Computed values

Compound, Space group, System, Functional, Remark, Result, measured
Pb2FeNbO6, "Fm-3m, cubic", non-spin-polarized, DFT-PBEsol, -, calculated band gap 0.0 eV, "PbFe0.5Nb0.5O3 (perovskite, Cm): band gap = 2.55 eV (powder, UV-Vis spectroscopy)"
MoSe2, -, sheet, HSE06@PBE, -, calculated Eg (direct) 1.930 eV, -
Pb2ZrSnO6, "Pmm2, orthorhombic", -, revPBE, -, average volume per atom 15 Å³/atom, -
Cd2ZnS2Se, "I-4m2, tetragonal", -, DFT (LDA), -, formation energy from the elements -0.7 eV/atom, -
cubic BaTiO3, Pm-3m, -, DFT-PBEsol, -, average volume per atom 13 Å³/atom, "volume = 13.14 Å³/atom (298 K, diffraction)"
cubic perovskite PbGeO3, -, "under uniaxial strain of +2% in the [001] direction, other dimensions fixed", vdW-DF-cx, -, E_strain 3.674 meV/atom; tension-positive uniaxial stress 4.843 GPa, -
WAsBr, "P3m1, trigonal", -, MS2, -, electronic DOS in a window of about ±0.4 eV centered on the Fermi energy 0.421 states/eV per atom, -
V2Si, P63/mmc, -, DFT-r2SCAN, doubtful: it includes the strain energy of another functional's geometry, formation energy from the elements -0.4 eV/atom, -
Pt3In3Sn2, "Pmm2, orthorhombic", -, DFT-PBE, "doubtful: the k-mesh, or the interpolation on it, may be too coarse", average volume per atom 23 Å³/atom, -
w-BN, P63mc, +1.6% biaxial strain in the (10-10) plane, r²SCAN+D3(BJ)-ATM, -, average volume per atom 6 Å³/atom, unstrained BN (F-43m): volume = 5.91 Å³/atom (diffraction)
AlBP2, "P3m1, trigonal", -, PBE+D3, -, formation energy from the elements -0.2 eV/atom, -
BaLi9Co2, "P6/mmm, hexagonal", -, MACE-MPA-0 (machine-learned potential), -, modulus of rigidity (Hill average) 10.34 GPa; Hill-averaged Young's modulus 26.01 GPa; elastic constant C11 43.60 GPa; elastic constant C12 13.39 GPa; elastic constant C13 10.74 GPa; elastic constant C33 18.71 GPa, -
SiGe, P-6m2, at 1 GPa, GFN1-xTB (tight binding), -, average volume per atom 23 Å³/atom, -
TiNbN2, "P4/mmm, tetragonal", -, DFT (LDA), -, average volume per atom 10 Å³/atom, -
ordered Ge0.5Si2.5N4, "Pm, monoclinic", (001) in-plane biaxial strain of -2.4%, DFT-PBE, doubtful, harmonic mean of the directional hole effective masses 1.287 m₀, -
BaNiO3-type BaZrSe3, -, -, DFT-PBE, -, average volume per atom 29 Å³/atom, -
Zn2SSe, P3m1, -, PET-MAD-S 1.6 (machine-learned potential), -, lowest zone-centre optic mode frequency (negative when imaginary) 62.24 cm-1, -
ordered PtS0.5Se1.5, "P2/m, monoclinic", -, rev-vdW-DF2, -, formation energy from the elements -0.4 eV/atom, -
ST12 C, -, -, GW (G₀W₀@PBE), -, calculated Eg (direct) 6.855 eV, "C (diamond, Fd-3m): smallest direct gap = 7.3 eV (Γ25'v to Γ15c)"
InSb3Te6, -, 2D form, DFT-PBEsol, -, a-axis length 4.242 angstrom; length of lattice vector b 7.290 angstrom; nearest-neighbor distance averaged over all atoms 2.972 angstrom; distance between the outermost atomic planes 7.297 angstrom, -
LaSi6, "Cmcm, orthorhombic", -, PET-OMat-S (machine-learned potential), -, average volume per atom 19 Å³/atom, -
KLaHfNbO6, "F-43m, cubic", at p = 1.5 GPa, PET-MAD-S 1.6 (machine-learned potential), -, average volume per atom 13 Å³/atom, -
Pb2ZrTiO6, I4mm, -1% biaxial strain in the (001) plane, DFT-PBEsol, -, a-axis length 5.604 angstrom; unit-cell parameter c 8.449 angstrom; density 8.128 g/cm³; nearest-neighbor distance averaged over all atoms 2.034 angstrom; min. Zr–1NN distance 1.926 angstrom; maximum distance from Zr to its first-shell neighbors 2.429 angstrom, -
t-ZrO2, -, (110) in-plane biaxial strain of -0.75%, HSE06@PBE, -, calculated band gap 6.0 eV, "unstrained ZrO2 (tetragonal, P42/nmc): band gap = 5.8 eV"
AuInPCl, "Pmn21, orthorhombic", -, PBE+D3(BJ), -, average volume per atom 22 Å³/atom, -
Sn3PbS2Se2, -, "2D form, both in-plane lattice constants changed by +1.5%", DFT-PBEsol, doubtful, ionization potential 4.6 eV, -
GaAlNP, "P3m1, trigonal", "under uniaxial strain of +2.4% in the [11-20] direction, other dimensions fixed", DFT-PBEsol, -, lowest zone-centre optic mode frequency (negative when imaginary) 109.3 cm-1, -
ReVS4, P-6m2, -, MACE-MPA-0 (machine-learned potential), doubtful: it includes the strain energy of another functional's geometry, formation energy from the elements -0.5 eV/atom, -
MgCo6Sn6, "P6/mmm, hexagonal", -, MACE-MPA-0 (machine-learned potential), -, K0 119 GPa, -
Ag10Cu2Sn3Sb, "Pm, monoclinic", "ε_[010] = +0.8%, uniaxial", MACE-MPA-0 (machine-learned potential), -, average volume per atom 19 Å³/atom, -
ZrSiTe, P4/nmm, -, DFT-PBEsol, doubtful, electronic DOS in a window of about ±0.2 eV centered on the Fermi energy 0.091 states/eV per atom, -
Ir2GeSi2, "I4/mmm, tetragonal", (001) in-plane biaxial strain of +1.5%, PET-OMat-S (machine-learned potential), -, average volume per atom 16 Å³/atom, -